Ge5Si in Imm2, -1% uniaxial strain along [100] | LDA | atomic volume 21.3 Å^3/atom
CrZrN2 in P4/mmm | PBEsol | atomic volume 10.5 Å^3/atom
K2LiSbCl6 in Fm-3m | PBEsol | atomic volume 26.7 Å^3/atom
titanium(IV) oxide in Fd-3m | PBEsol | atomic volume 24.2 Å^3/atom [expt.: TiO2 (P42/mnm): volume 10.41 Å³/atom (diffraction)]
Zn4GeSi3P8 in P-4 | MACE-MPA-0+D3(BJ) (machine-learned potential) | atomic volume 19.2 Å^3/atom
Mg6CdFeO8 in P4/mmm, +0.5% biaxial strain in the (001) plane | PBE | atomic volume 10.4 Å^3/atom
MgGeFe4O8 in F-43m, no spin | PBEsol | atomic volume 9.5 Å^3/atom
AuAsSSe in Amm2, at 1 GPa | PBEsol | atomic volume 19.8 Å^3/atom
SiGe in Pmma, -1% biaxial strain in the (100) plane | PBE | atomic volume 21.8 Å^3/atom
chromium(III) nitride in P-6m2 | MACE-MPA-0 (machine-learned potential) | atomic volume 8.0 Å^3/atom [expt.: CrN (Fm-3m): volume 8.92 Å³/atom (diffraction)]
Pt4B3 in C2/c | PBEsol | atomic volume 11.7 Å^3/atom
Pb3GeSn2 in P3m1, at 4 GPa | r2SCAN | atomic volume 33.3 Å^3/atom
CdHg2Se3 in Imm2 | PBEsol | atomic volume 28.8 Å^3/atom
EuMg2Bi2 in P-3m1, +2.4% biaxial strain in the (0001) plane | PBEsol | atomic volume 30.9 Å^3/atom [expt.: unstrained EuMg2Bi2 (P-3m1): volume 30.90 Å³/atom (173 K, diffraction)]
TlScTe2 in R-3m | PBE | atomic volume 32.2 Å^3/atom
Sn6S5Se in P-3m1 | PBEsol | atomic volume 24.1 Å^3/atom
NaTaS3 in R3m, at 2 GPa | MACE-MPA-0 (machine-learned potential) | atomic volume 22.4 Å^3/atom
GeBi4Te7 in P-3m1 | GFN1-xTB (tight binding) | atomic volume 28.9 Å^3/atom
h-BN in P63/mmc, -0.5% biaxial strain in the (0001) plane | r2SCAN+rVV10 | atomic volume 8.8 Å^3/atom [expt.: unstrained BN (P63/mmc): volume 9.04 Å³/atom (diffraction)]
alpha-cristobalite SiO2 in P41212, -1.5% biaxial strain in the (001) plane | PET-OMAD-S (machine-learned potential) | atomic volume 14.3 Å^3/atom [expt.: unstrained SiO2 (P41212): volume 14.11 Å³/atom (10 K, diffraction)]
GeSiCSn in Pmn21, -1% uniaxial strain along [001] | PBEsol | atomic volume 18.1 Å^3/atom
zincblende Sn0.5Ge0.5, at 4 GPa | PBEsol | atomic volume 26.8 Å^3/atom
K2V5O10 in P1 | PBE+U | atomic volume 14.8 Å^3/atom
Na4LiF5 in I4/mmm, +2% biaxial strain in the (001) plane | r2SCAN | atomic volume 11.8 Å^3/atom